Simulation summary

* trigonal InGaPBi in P3m1: DFT-PBEsol formation energy -0.05 eV per atom
* ScAlSb2S6 in R3m: SCAN (remark: doubtful: it includes the strain energy of another functional's geometry) formation energy -0.91 eV per atom
* triclinic RbScC$_{2}$S$_{5}$O in P1: DFT-r2SCAN formation energy -0.86 eV per atom
* rhombohedral Y-Rh-Cu compound Y$_{2}$Rh$_{3}$Cu in R$\bar{3}$m: OFR2 (remark: doubtful: it includes the strain energy of another functional's geometry) formation energy -0.63 eV per atom
* hexagonal Y$_{3}$PtAl$_{3}$Si$_{2}$ (yttrium platinum aluminum silicide) in P$\bar{6}$2m: DFT-r2SCAN formation energy -0.96 eV per atom
* MgZn3SSe3 in P3m1: DFT-PBEsol formation energy -0.82 eV per atom
* cubic ordered CsSr$_{0.5}$Ca$_{0.5}$Br$_{3}$ in Fm$\bar{3}$m: PET-MAD-S 1.6 (machine-learned potential) formation energy -2.38 eV per atom
* orthorhombic In$_{2}$GaBAs$_{4}$ in Pmm2: MS1 (remark: doubtful: the cell isn't fully relaxed) formation energy -0.06 eV per atom
* Be3Zn5S5Se3 in P3m1: DFT-PBEsol formation energy -0.79 eV per atom
* AgCuMgSnTe4 in I-4: MACE-MPA-0 (machine-learned potential) formation energy -0.34 eV per atom
* hexagonal Lu-Cu-Cd compound LuCuCd in P6$_{3}$/mmc: optB88-vdW formation energy -0.21 eV per atom
* tetragonal Ti-Ni-Al compound TiNiAl$_{2}$ in P4/mmm: TM formation energy -0.55 eV per atom
* tetragonal Au-In compound AuIn$_{5}$ in P4/mmm: DFT-HSE06 formation energy -0.05 eV per atom
* rhombohedral Pb$_{3}$ZnSe$_{2}$Te$_{2}$ in R3m: DFT-HSE06 formation energy -0.47 eV per atom
* tetragonal SrCa$_{2}$SnO (strontium calcium tin oxide) in P4/mmm: DFT (LDA) formation energy -1.90 eV per atom
* CaMgAu2 in P4/mmm: vdW-DF formation energy -0.77 eV per atom
* orthorhombic ordered Mg$_{0.25}$Hg$_{0.5}$Zn$_{0.25}$Te$_{0.5}$S$_{0.5}$ in Fmm2: PET-OMat-S (machine-learned potential) formation energy -0.47 eV per atom
* trigonal Ga$_{2}$BSb$_{3}$ in P3m1: PET-OMAD-S (machine-learned potential) formation energy 0.17 eV per atom
* cubic Al$_{4}$PN$_{3}$ in Pm$\bar{3}$m: TM formation energy -0.55 eV per atom
* cubic Ba-Sr-Cu-Ag compound BaSrCuAg in F$\bar{4}$3m: DFT-HSE06 formation energy -0.07 eV per atom
* trigonal Cd$_{5}$ZnSe$_{2}$Te$_{4}$ in P3m1: DFT-HSE06 formation energy -0.64 eV per atom
* orthorhombic ordered Sr$_{0.5}$Ca$_{0.5}$Cu$_{2}$Si$_{2}$ in Cmmm: PET-OMAD-S (machine-learned potential) formation energy -0.43 eV per atom
* hexagonal BaPtTe (barium platinum telluride) in P6$_{3}$/mmc: DFT-PBEsol formation energy -1.08 eV per atom
* BaYPt2 in P4/mmm: OFR2 formation energy -0.99 eV per atom
* tetragonal lithium arsenate (Li$_{3}$AsO$_{4}$) in I$\bar{4}$2m: DFT-HSE06 formation energy -1.99 eV per atom [observed: Li3AsO4 (Pmn21): formation enthalpy = -1702 kJ/mol (298 K, Barin's thermochemical tables)]
* monoclinic Cu-Ag-In compound CuAg$_{3}$In$_{2}$ in P2/m: SevenNet-l3i5 (machine-learned potential) formation energy 0.01 eV per atom
* cubic Ti-W-Pt compound Ti$_{2}$WPt in Fm$\bar{3}$m: DFT-HSE06 formation energy -0.59 eV per atom
* rhombohedral Zn$_{2}$Ga$_{2}$O$_{5}$ (zinc gallium oxide) in R3m: SevenNet-l3i5 (machine-learned potential) formation energy -1.63 eV per atom
* monoclinic CsRbLi$_{2}$TiSe$_{4}$ in P2: DFT-HSE06 formation energy -1.43 eV per atom
* orthorhombic Y$_{2}$PdSi (yttrium palladium silicide) in Amm2: DFT-PBEsol formation energy -0.88 eV per atom
* hexagonal Hf$_{4}$CuZnN$_{2}$ (hafnium copper zinc nitride) in P$\bar{6}$m2: DFT-PBEsol formation energy -0.96 eV per atom
* tetragonal Pt$_{5}$AgSi (platinum silver silicide) in P4/mmm: PET-OMat-S (machine-learned potential) formation energy -0.29 eV per atom